PbFCl-type SrFBr
functional: PBEsol
density ρ: 4.854 g/cm3
avg. NN distance rNN: 2.730 Å
lattice parameter a: 4.185 Å
c lattice constant: 7.288 Å
⟨dNN⟩ (Br site, 13-fold coordination): 3.386 Å
experimental value: a = 4.218, c = 7.337 Å (PbFCl type)

2H-SiC, input structure: wurtzite (B4)
functional: r2SCAN
remark: doubtful: it includes the strain energy of another functional's geometry
enthalpy of formation: -0.35 eV atom⁻¹
experimental value: SiC (3C, F-43m): formation enthalpy = -62.7 kJ/mol (298 K)

Ba2PbHfO6 [P4/mmm, tetragonal]
functional: HSE06@PBE
theoretical VBM–CBM gap: 1.59 eV

BaSrTi2O6 [R3m], -2% biaxial strain in the (0001) plane
functional: PBEsol
strain energy: 11.80 meV per atom
average in-plane stress (tensile positive): -7.732 GPa

In4BAl3N8 [Cm, monoclinic]
functional: PBE
theoretical VBM–CBM gap: 0.71 eV

K2NiF4-type Ba2SnO4, under biaxial strain of -3.6% in the (001) plane, other dimensions fixed
functional: CHGNet 0.3.0+D3(BJ) (machine-learned potential)
lowest zone-centre optic mode frequency (negative when imaginary): 71.62 cm⁻¹

Ba2FeNbO6 [P4/mmm, tetragonal]
functional: revTPSS
remark: not the ground state; doubtful: it includes the strain energy of another functional's geometry
enthalpy of formation: -2.44 eV atom⁻¹

EuAl2Si2 [P-3m1, trigonal]
functional: r2SCAN
theoretical VBM–CBM gap: 0.00 eV

InGaAlSb3 [Pmm2, orthorhombic]
functional: revPBE+SOC
remark: doubtful: the gap is so narrow that the bands may be crossed or inverted
theoretical smallest valence-to-conduction band gap at the same k-point: 0.053 eV

CdHgBe2S4 [P3m1, trigonal]
functional: r2SCAN
me*: 0.22 m_0

Y2CaSe4 [Fd-3m, cubic]
functional: r2SCAN
direction-averaged hole mass mh (harmonic mean): 0.739 m_0

Hf2WTi2C5 [R3m, rhombohedral]
functional: MACE-MPA-0 (machine-learned potential)
atomic volume: 11.2 A^3/atom

Mo4Se7Te [Cm], -1% uniaxial strain along [001]
functional: PET-OMat-S+D3(BJ) (machine-learned potential)
strain energy: 0.897 meV per atom
uniaxial stress (+ tensile, − compressive): -1.475 GPa

Cd2HgZnS4 [P3m1, trigonal], P3m1 ordering, 30% unlike pairs
functional: Stillinger-Weber (force field)
c44: 30.53 GPa
frequency of the highest optical mode at Γ in the computed cell: 441.4 cm⁻¹
energy per atom referenced to the P3m1-ordered phase with 20% unlike pairs: 0.942 meV per atom

Ba3PbTi2O9 [P4mm, tetragonal], under 15 GPa
functional: r2SCAN
direction-averaged hole mass mh (harmonic mean): 0.511 m_0

Au2TeO3 [Pma2, orthorhombic]
functional: HSE06@PBE
theoretical VBM–CBM gap: 1.53 eV

HfO2 [P4_2/nmc, tetragonal], under biaxial strain of +3% in the (110) plane, other dimensions fixed
functional: TASK
theoretical smallest valence-to-conduction band gap at the same k-point: 5.917 eV
experimental value: unstrained HfO2 (monoclinic, P21/c): smallest direct gap = 5.61 eV (powder, 300 K, diffuse reflectance)

TiTaC2 [C2/m, monoclinic], uniaxial strain ε = +1.5% along [001]
functional: r2SCAN
electronic density of states near the Fermi level (within about 0.2 eV): 0.274 states/eV per atom
strain energy: 3.778 meV per atom
uniaxial stress (+ tensile, − compressive): 7.674 GPa

W3S4Se2, atomically thin sheet, biaxial in-plane strain ε = +1.5%
functional: Stillinger-Weber (force field)
strain energy: 6.120 meV per atom
avg. in-plane σ2D (tension > 0): 2.155 N/m

YSc2N3 [C2/m, monoclinic]
functional: PBE
lattice parameter a: 17.08 Å
unit cell dimension b: 3.288 Å
c lattice constant: 5.697 Å
density ρ: 4.863 g/cm3
avg. NN distance rNN: 2.292 Å
lattice parameter β (conventional cell): 109.5 °

ZrPtS4, atomically thin sheet, uniaxial strain εyy = +2%, y in-plane and ⊥ shortest lattice vector
functional: LDA
IP: 6.19 eV

MoB2 [P6_3/mmc, hexagonal]
functional: PET-OMat-S (machine-learned potential)
compression modulus: 308 GPa
experimental value: MoB2 (R-3m): bulk modulus = 314 GPa (powder, synchrotron XRD in diamond anvil cell to 24.1 GPa)

Sc3TiN4 [Pm-3m], +1.5% biaxial strain in the (110) plane
functional: PBEsol
electronic density of states near the Fermi level (within about 0.2 eV): 0.172 states/eV per atom

GeCd3Zn2O6 [P3m1]
functional: MACE-MPA-0 (machine-learned potential)
remark: without LO-TO splitting
highest Γ-point phonon frequency: 563 cm⁻¹

ZrTi3Si3Ge [Pm, monoclinic], -1.6% isotropic strain within the (001) plane
functional: PBE
electronic density of states near the Fermi level (within about 0.2 eV): 0.315 states/eV per atom
strain energy: 6.675 meV per atom
average in-plane stress (tensile positive): -4.189 GPa

TiTe2, atomically thin sheet
functional: r2SCAN
remark: doubtful: it includes the strain energy of another functional's geometry
enthalpy of formation: -0.80 eV atom⁻¹

Zn2SSe [P3m1, trigonal]
functional: PET-OMat-S (machine-learned potential)
atomic volume: 21.9 A^3/atom

MgAg2 [Fd-3m, cubic]
functional: PET-OMat-S (machine-learned potential)
atomic volume: 19.9 A^3/atom

KNaZn2F6 [Fm-3m, cubic], under 12 GPa
functional: mBJ
theoretical smallest valence-to-conduction band gap at the same k-point: 6.794 eV

TiPtSi [Pnma, orthorhombic]
functional: LDA
atomic volume: 14.3 A^3/atom

TiCr4C5 [R-3m, rhombohedral]
functional: PET-OMat-S (machine-learned potential)
atomic volume: 8.8 A^3/atom

rutile (TiO2)
functional: rigid-ion Morse (force field)
lowest zone-centre optic mode frequency (negative when imaginary): 225.0 cm⁻¹